TbAsO4 (I41/amd): calculated and measured properties

Highest zone-center phonon (calculated without LO-TO splitting). Calculations give 887 cm⁻¹ with r²SCAN and 859 cm⁻¹ with PBEsol. Experiment gives 888 cm⁻¹ (polarised Raman).

Volume. Calculations give 13.22 Å³/atom with r²SCAN, 13.1 Å³/atom with r2SCAN+rVV10 and 13.66 Å³/atom with PBE. Experiment gives 13.24 Å³/atom (diffraction) and 13.33 Å³/atom (diffraction).